Computed values

[rev-vdW-DF2] rhombohedral AgSn2P2 (R-3m): density = 5.92 g/cm³, energy above competing phases = 132 meV/atom, states at Fermi level = 0.22 per eV per atom
[r²SCAN+U] monoclinic RuVF8 (P2/c): volume = 12.7 Å³/atom
[r²SCAN] Fe6GeSi (P4/mmm): formation energy = -0.11 eV/atom
[r²SCAN] hexagonal SrIn3 (P6_3/mmc): formation energy = -0.43 eV/atom
[r²SCAN] monoclinic Cs2NaFe3O6 (C2): largest atomic moment = 3.51 μB, magnetisation = 0.00 T, lead of parallel spins over the best other order = -460 meV per magnetic atom
[r²SCAN linear response] tetragonal NaFeAs (P4/nmm): magnon bandwidth by linear response = 278 meV, Curie-Weiss temperature by linear response = -681 K, magnon speed by linear response = 82.7 km/s
[GGA-PBE] hexagonal TaB2: shear modulus = 196 GPa, Young's modulus = 484 GPa; vs experimental value: shear modulus = 228 GPa (powder), Young's modulus = 551 GPa (powder)
[r²SCAN] CrIr (P63/mmc): largest atomic moment = 2.74 μB, magnetisation = 0.00 T, size of the spin polarisation at Fermi level = 0.0 %, lead of parallel spins over the best other order = -356 meV per magnetic atom
[r²SCAN] trigonal BaAl2Ge2 (P-3m1): density = 4.50 g/cm³, energy above competing phases = 17 meV/atom, cohesive energy = 3.87 eV/atom, states at Fermi level = 0.07 per eV per atom
[HSE] orthorhombic KNaCdTe2 (Cccm): calculated band gap = 2.20 eV
[HSE] cubic Sr2BeTeO6 (Fm-3m): calculated least direct gap = 3.49 eV
[r²SCAN+rVV10] orthorhombic SnCl2F2 (Cmce): shear modulus = 13 GPa, Young's modulus = 31 GPa
[r²SCAN] hexagonal NiGe (P6_3/mmc): volume = 13.8 Å³/atom; vs experimental value: NiGe (Pnma): volume = 13.40 Å³/atom (diffraction)
[r²SCAN] tetragonal CeRu2Ge2 (I4/mmm): formation energy = -0.72 eV/atom
[r²SCAN] cubic LiCo6SbN2 (Fm-3m): density = 7.78 g/cm³, energy above competing phases = 145 meV/atom, cohesive energy = 4.18 eV/atom, states at Fermi level = 0.31 per eV per atom
[r²SCAN+U] monoclinic La2NiGaO6 (C2/m): calculated band gap = 0.30 eV